DFT results

[PBE] CeTh3 (Pm-3m), (111) surface: surface energy γ = 1.05 J/m2
[r²SCAN] sodium aluminum titanium oxide (NaAlTi2O6) (P-3): heat of formation = -3.07 eV atom⁻¹
[r2SCAN+rVV10] 2H-LiNbS2 (P63/mmc): density = 4.33 g/cc, decomposition energy ΔE_d (compound minus competing phases) = 34 meV per atom, atomization energy per atom = 5.13 eV atom⁻¹
[r²SCAN] TiPtAu (P4/nmm): average volume per atom = 16.2 Å³/atom
[a fit to the RPA's screening (on r2SCAN's bands)] α-CsSnBr3: range-separation parameter of the model dielectric function = 1.03 Å⁻¹
[r²SCAN] palmierite-type Ba3Nb2O8: density = 5.32 g/cc, atomization energy per atom = 6.37 eV atom⁻¹
[learned potential, on a structure that it relaxed and DFT didn't] Pt6B2Bi (R-3m), (0001) slab: C adsorption energy from a machine-learned potential (structure relaxed with the same potential) = 3.37 eV
[HSE06] gold actinium oxide (AuAcO2) (R-3m): theoretical bandgap = 3.55 eV
[r²SCAN] lead cadmium fluoride (Pb3CdF8) (Pm-3m): net magnetization = 0.00 μB/atom
[r²SCAN] Au (P63/mmc), (10-10) slab: electron work function = 5.14 eV [lab value: Au (phase not stated): work function 5.1 eV (typical value, very clean surface)]
[r2SCAN+U] zinc chromium oxide (ZnCr2O7) (C2): average volume per atom = 13.6 Å³/atom
[r²SCAN] YbAuZn intermetallic (Pnma): density = 11.85 g/cc, decomposition energy ΔE_d (compound minus competing phases) = -36 meV per atom, atomization energy per atom = 3.03 eV atom⁻¹, DOS at the Fermi level = 0.77 per eV per atom
[our DFT code (PBEsol)] Al2O3: α-Al2O3 with 1 O and 1 H added, in charge state −1, structure 9e628a: relative energy (starting structure = 0) = -0.16 eV
[r2SCAN+rVV10] chromium titanium oxide (CrTiO5) (Cmc21): density = 2.85 g/cc, decomposition energy ΔE_d (compound minus competing phases) = 6 meV per atom, atomization energy per atom = 5.69 eV atom⁻¹
[r2SCAN+rVV10] NaYCl4 (P2/c): density = 2.64 g/cc, decomposition energy ΔE_d (compound minus competing phases) = 9 meV per atom, atomization energy per atom = 4.30 eV atom⁻¹
[VASP (PBEsol with hybrid band edges)] silicon containing 10^19.5 gallium atoms per cm³ and grown at 1200 °C (remark: in holes, at the solubility limit): log10 of the doping limit per cubic centimeter = 20.04
[r2SCAN+rVV10] lead selenide (PbSe2) (I4/mcm), (213) slab: surface energy γ = 0.47 J/m2
[our DFT code (PBEsol)] SiC: 4H-SiC with 2 O and 1 H added, structure 237e40: relative energy (starting structure = 0) = -3.68 eV
[r²SCAN] zirconium niobium boride (ZrNb2B6) (P6/mmm): theoretical bandgap = 0.00 eV
[r2SCAN+D4] CdCl2 (C2/m): density = 3.90 g/cc, decomposition energy ΔE_d (compound minus competing phases) = 34 meV per atom [lab value: CdCl2 (hexagonal, R-3m): density 4.05 g/cm³]
[r²SCAN] praseodymium platinum phosphide (Pr3PtP2) (Cmcm): average volume per atom = 26.1 Å³/atom
[r²SCAN] scandium copper germanide (ScCuGe2) (P4/nmm): net magnetization = 0.00 μB/atom
[r2SCAN+rVV10] europium aluminum germanide (EuAl2Ge2) (P-3m1) (remark: the magnetic order is undecided): net magnetization = 1.39 μB/atom [lab value: saturation moment per atom 1.4 μB (trigonal CaAl2Si2-type, single crystal, 2 K, isothermal magnetization)]
[PBEsol] L12 Pt3Zn (Pm-3m): heat of formation = -0.32 eV atom⁻¹